Computed values

At the r²SCAN level, the cadmium gallium sulfide Cd3Ga2S6 [Fdd2, No. 43] shows a computed energy band gap of 1.98 eV. According to HSE, InGaO3 [R-3] has an average volume per atom of 11.1 Å^3/atom. Experiment gives InGaO3 (P63/mmc) a volume of 11.42 Å³/atom (diffraction). At the r²SCAN level, the intermetallic WNiPt(110) surface [Imm2, No. 44] (spin-unpolarized) shows a work function of 5.22 eV. According to r²SCAN, the lithium magnesium hafnium boride Li2Mg2Hf3B10 [P3m1, No. 156] has a bulk modulus K of 96 GPa. According to r2SCAN+rVV10, the zinc manganese fluoride ZnMnF6 [R-3, No. 148] has a formation energy from the elements of -2.69 eV/atom. According to r²SCAN, the magnesium rhodium hydride Mg2RhH6 [Fm-3m, No. 225] has a net magnetization of 0.00 μB/atom. According to r²SCAN, the intermetallic TiWAl2(101) surface [I4/mmm, No. 139] has a work function of 3.87 eV. According to r2SCAN+rVV10, the PbSnP4N8(010) surface [Pc, No. 7] has an E_surf of 1.38 J/m². At the r2SCAN+U level, CeBi8Fe7(BO3)16 [P-1, No. 2] shows a formation energy from the elements of -2.20 eV/atom. According to r2SCAN+U, the copper beryllium oxide CuBe4O5 [P42/mmc, No. 131] has a site magnetic moment (max.) of 0.66 μB, a saturation magnetisation μ_0M_s of 0.00 T and a lowest energy among non-FM spin configurations, referenced to FM of -3 meV per magnetic atom. At the HSE level, SrCuMgGaSe4 [I-4] shows a computed minimum direct energy gap of 2.37 eV. According to r²SCAN, nickel(II) sulfide [Cmcm, No. 63] has a density of 5.34 g/cc, a ΔE vs. competing phases of 126 meV/atom, a cohesive energy of 4.16 eV/atom and a N(EF) of 0.48 per eV per atom. Experiment gives NiS (millerite, R3m) a density of 5.374 g/cm³ (from unit cell). Experiment gives NiS (phase not stated) a cohesive energy of 4.13 eV per atom (heats of formation).